Simulation summary

Within r²SCAN, orthorhombic Pd3B2 (space group Pbcn) (non-spin-polarized) is found to have a calculated bandgap energy of 0.00 eV.

trigonal IrPd7Sb8 (space group P-3m1) was studied in r²SCAN, where its calculated bandgap energy equals 0.00 eV.

rhombohedral Na3Lu4YAg2O10 (space group R-3m) was studied in r²SCAN, where its calculated bandgap energy equals 3.10 eV.

rhombohedral In4Ga4(TeO6)3(AsO4)2 (space group R-3) was studied in HSE, where its calculated bandgap energy equals 1.33 eV.

Within HSE06+D3, rhombohedral MgCdTe2 (space group R3m) is found to have a calculated bandgap energy of 2.34 eV.

thortveitite-type Sc2Ge2O7 (space group C2/m) was studied in HSE, where its calculated bandgap energy equals 6.33 eV.

Within HSE, triclinic Na2Mo3Se4 (space group P-1) is found to have a calculated bandgap energy of 1.79 eV.

Within r²SCAN, tetragonal Cs2MgI2Br2 (space group I4/mmm) is found to have a calculated bandgap energy of 3.65 eV.

Within HSE, GeNb2Mo2S8 (space group P21/c) is found to have a calculated bandgap energy of 1.30 eV.

monoclinic ZrWTeO8 (space group P2) was studied in r²SCAN, where its calculated bandgap energy equals 3.35 eV.

tetragonal MgBeS2 (space group I-42d) was studied in DD-RSH-CAM, where its calculated bandgap energy equals 5.00 eV.

Within r²SCAN, hexagonal ScReC2 (space group P6_3/mmc) is found to have a calculated bandgap energy of 0.00 eV.

Experiment gives Sr3Al2O6 (Pa-3) a band gap of 6.3 eV. Within HSE, tetragonal Sr3Al2O6 (space group I4/mmm) is found to have a calculated bandgap energy of 3.65 eV.

Within r2SCANh, triclinic Cu4Mg8Al3SiSe16 (space group P1) is found to have a calculated bandgap energy of 1.84 eV.

Within HSE, monoclinic LuGaZrSn4O13 (space group C2/m) is found to have a calculated bandgap energy of 3.52 eV.

Within DD-r2SCANH with spin-orbit coupling, hexagonal SiI2 (space group P6_3/m) is found to have a calculated bandgap energy of 2.95 eV.

Within r2SCAN+U, AlMo31O48 (space group R3) is found to have a calculated bandgap energy of 3.42 eV.

In the lab, LiNb0.75Ta0.25O3 (alloy, R3c) shows a band gap of 4.1 eV (diffuse reflectance). rhombohedral Li4TaNb3O12 (space group R3) was studied in HSE, where its calculated bandgap energy equals 5.04 eV.

TiSi6(BH4)4F24 (space group C2) was studied in HSE, where its calculated bandgap energy equals 4.72 eV.

monoclinic Na8La10N2S17 (space group Cm) was studied in DD-r2SCANH with spin-orbit coupling, where its calculated bandgap energy equals 2.39 eV.

Within HSE, Ba2Sr2Ga2TiTeO12 (space group R-3m) is found to have a calculated bandgap energy of 2.65 eV.

rhombohedral Ru4Si7 (space group R3) was studied in HSE, where its calculated bandgap energy equals 0.00 eV.

Within r²SCAN, YMnFeO4 (space group P21/c) is found to have a calculated bandgap energy of 0.45 eV.

orthorhombic Ba4Pd2TiO8 (space group Immm) was studied in HSE, where its calculated bandgap energy equals 1.69 eV.

Mg3ZnBe4Te8 (space group P1) was studied in HSE, where its calculated bandgap energy equals 2.95 eV.

Within r2SCAN+rVV10, Rh4AgIn5 (space group P4/m) is found to have a calculated bandgap energy of 0.00 eV.

Within r²SCAN, monoclinic Rb2Zn2ThSeS4 (space group C2/m) is found to have a calculated bandgap energy of 1.48 eV.

Within r2SCAN+rVV10, tetragonal NaNi7Bi (space group P4/nmm) is found to have a calculated bandgap energy of 0.00 eV.

Within r2SCANh, triclinic Zn4Be3H4Te5 (space group P1) is found to have a calculated bandgap energy of 2.82 eV.

Within HSE, tetragonal Ti2GeO6 (space group P4_2/mnm) is found to have a calculated bandgap energy of 2.98 eV.

Within r2SCAN+U, tetragonal Y2V2Si3O12 (space group I4_1/acd) is found to have a calculated bandgap energy of 1.79 eV.

Within r²SCAN, triclinic Al4Sn3Ta3S20 (space group P1) is found to have a calculated bandgap energy of 0.81 eV.